Computed values

SrLaO4 (space group Cm) / HSE06 / density of states within about 0.4 eV of the Fermi level 0.720 states/eV per atom
orthorhombic MoTa2O8 (space group Cmmm) / PBEsol / density of states within about 0.4 eV of the Fermi level 0.178 states/eV per atom
trigonal Nb2Sn2PtS10 (space group P-3m1) / rev-vdW-DF2 / density 5.032 g/cm³ / mean distance to the nearest neighbour 2.506 Å / lattice constant a 3.534 Å / lattice constant c 28.65 Å / mean distance from the Nb site to its 6 nearest neighbours 2.514 Å
orthorhombic ZnMn2Hf2 (space group Immm) / r²SCAN / volume 16 Å³ per atom
KInS (space group Cmcm) / PBEsol / formation energy -0.8 eV per atom
monoclinic TiLa2CaP4 (space group P2/m) / HSE06 / density of states within about 0.2 eV of the Fermi level 0.093 states/eV per atom
tetragonal oxygen (space group P41212) / rVV10 / hole mass (harmonic mean over directions) 4.308 m_e / largest spin moment on one atom 0.646 μB
rhombohedral Zn2Mg2S3Se (space group R3m) / LDA / volume 21 Å³ per atom
tetragonal Cu4Ti3 (space group I4/mmm) / SCAN / density of states within about 0.2 eV of the Fermi level 0.383 states/eV per atom / spin polarisation near the Fermi level -7.45 % / largest spin moment on one atom 0.394 μB [experiment: ordered moment = 0.17 μB (single crystal, for Ti, 5 K, single-crystal neutron diffraction)]
monoclinic OsZr2Si2 (space group C2/m) / PBEsol / lowest optical phonon at the zone centre (negative if imaginary) 108.4 cm⁻¹
monoclinic In5Ag2 (space group C2/m) / PBEsol / density 8.353 g/cm³ / mean distance to the nearest neighbour 2.999 Å / lattice constant a 5.543 Å / lattice constant b 3.310 Å / lattice constant c 17.26 Å / β of the conventional cell 97.34 °
Ge2S3H2 (space group R-3) / LDA / calculated smallest direct gap 2.409 eV